r2SCAN-L run on V4Rh (space group C2/m), (010) face, 8.3 Å film finished: vacuum work function = 4.48 eV
r2SCAN+D3(BJ) run on PtTe (space group R-3m), S on the Te site, 1 in 14 finished: substitution energy = 0.15 eV
SevenNet-0+D3(BJ) (machine-learned potential) run on Rb6TeSe5 (space group P31m) (remark: doubtful: it relaxed to a cell whose proportions differ from the given one's by over 8%) finished: K0 = 18 GPa
HSE run on MgHg2STe2 (space group Cm), Se on the Te site (next to 3 Hg and 1 Mg), 1 in 12 (remark: doubtful: it includes the strain energy of another functional's geometry) finished: substitution energy = -0.22 eV
r²SCAN run on Y6C3Se2 (space group C2/m), neutral missing Se atom, 33-atom cell, from the pure elements finished: defect formation energy = 4.62 eV
GGA-PBEsol run on Ru7Rh5 (space group P-6m2), Au substituting for Rh (next to 9 Rh and 3 Ru), 20% Au finished: average DOS within approximately ±0.4 eV of the Fermi level = 1.004 states/eV per atom
HSE run on Zr4C3O (space group Cmmm) finished: average DOS within approximately ±0.4 eV of the Fermi level = 0.211 states/eV per atom, arithmetic mean of the Voigt and Reuss shear moduli = 172.2 GPa, Hill-averaged Young's modulus = 414.9 GPa, Poisson's ratio νH in the Hill approximation = 0.205, aggregate compressional wave velocity VP = 8.235 km s⁻¹, polycrystalline transverse sound velocity = 5.017 km s⁻¹
WC run on RbBe2F5 (space group C2) (remark: doubtful: it includes the strain energy of another functional's geometry) finished: heat of formation = -3.16 eV atom⁻¹
GGA-PBEsol run on Mg2Eu, (10-10)-oriented film, about 11 Å thick, with Ca for the outermost Eu finished: average DOS within approximately ±0.2 eV of the Fermi level = 1.055 states/eV per atom, spin polarisation of the electronic states near the Fermi level = 19.80 %, highest spin magnetic moment among all atomic sites = 7.000 μB
HSE run on GaAl2N2P (space group P3m1), neutral native P interstitial, 24-atom cell finished: average DOS within approximately ±0.4 eV of the Fermi level = 0.058 states/eV per atom
r²SCAN run on Ti4CoCu3 (space group P4mm) finished: unit-cell parameter a = 4.312 angstrom, lattice constant c = 5.952 angstrom
r²SCAN run on Pt2CoNi3Cu2Ru8 (space group I4mm) finished: magnetic moment = 0.25 Bohr magnetons per atom
r²SCAN run on CaLaYAg (space group P4mm), (110) face, 12.8 Å film finished: average DOS within approximately ±0.2 eV of the Fermi level = 1.075 states/eV per atom
r2SCAN+rVV10 run on Zr2Co3Si4 (space group Cmce), (110) face, 4.8 Å film finished: calculated energy gap = 0.00 eV
GGA-PBEsol run on MgTi3O6 (space group R-3), (11-20) face, 7.7 Å film finished: IP = 4.08 eV
HSE run on Mn6CN2 (space group P-31m), neutral H interstitial, 27-atom cell, from the pure elements (remark: doubtful: it includes the strain energy of another functional's geometry) finished: defect formation energy = 0.53 eV
r²SCAN run on Ru2AlP (space group Cmcm) finished: atomic volume = 13.5 Å3/atom
HSE run on LaY2In9 (space group P4/mmm), Pb on the In site (site 3 of 4), 1 in 18 finished: average DOS within approximately ±0.4 eV of the Fermi level = 0.388 states/eV per atom
AM05 run on CaMg2PBi (space group P3m1) finished: directional harmonic mean hole mass ⟨1/mh*⟩⁻¹ = 0.195 m_0
GGA-PBEsol run on Ta4Nb4Mo (space group I4/mmm), (100) face, 9.8 Å film finished: vacuum work function = 3.81 eV
r2SCAN+rVV10 run on ordered WSe0.5Te1.5 (space group Cm) finished: atomic volume = 24.5 Å3/atom
HSEsol run on FeSi-type RuSi (space group P213), Sr substituting for Ru, 1 in 16 finished: calculated widest DOS gap near the Fermi level EF = 0.423 eV, calculated electronic gap between occupied and empty levels = 0.423 eV [experiment: undoped RuSi (P213): band gap 0.31 eV (activated resistivity)]
GGA-PBEsol run on Au5Ag4In6 (space group Cm), Pb on the Ag site (site 3 of 4), 1 in 12 finished: unit-cell parameter a = 7.827 angstrom, length of lattice vector b = 4.498 angstrom, lattice constant c = 19.02 angstrom, average distance from the dopant site to its 10 nearest neighbors = 3.085 angstrom, relative change in volume per atom = 0.927 %
DSH run on hexagonal tungsten trioxide (space group P6/mmm), Mn on the W site, 1 in 6 (remark: doubtful: the k-mesh, or the interpolation on it, may be too coarse) finished: calculated electronic gap between occupied and empty levels = 0.456 eV
SCAN run on Ca3SbBr3 (space group Pm-3m) finished: photon energy at which the absorption coefficient reaches 10 μm⁻¹ = 2.490 eV, optical reflectivity at a wavelength of 589 nm = 20.27 %, n(589 nm) = 2.620, 589 nm extinction coefficient = 0.201, n(193 nm) = 2.051, 193 nm extinction coefficient = 0.832
HSE run on Ti2NbTa2C5 (space group R-3m) finished: average DOS within approximately ±0.4 eV of the Fermi level = 0.235 states/eV per atom
GGA-PBEsol run on MoAl (space group Fd-3m), (001) face, 9.3 Å film finished: surface energy σ = 2.48 J/m^2
PET-OMat-S (machine-learned potential) run on MoIr6Rh (space group P-6m2), neutral missing Ir atom (site 2 of 2), 24-atom cell, from the pure elements finished: defect formation energy = 2.02 eV
GGA-PBEsol run on Ti6MnP2 (space group P-62m), (10-10) face, 11.7 Å film finished: vacuum work function = 3.78 eV
optB88-vdW run on Zr3TaS8 (space group R-3m), Bi on the Ta site, 1 in 4 finished: substitution energy = 2.46 eV
GGA-PBEsol run on FeBi2 (space group I4/mcm), (101) surface, 4.4 Å film finished: surface energy σ = 0.60 J/m^2
GGA-PBEsol run on SrCaBi2O6 (space group R3) finished: K0 = 103 GPa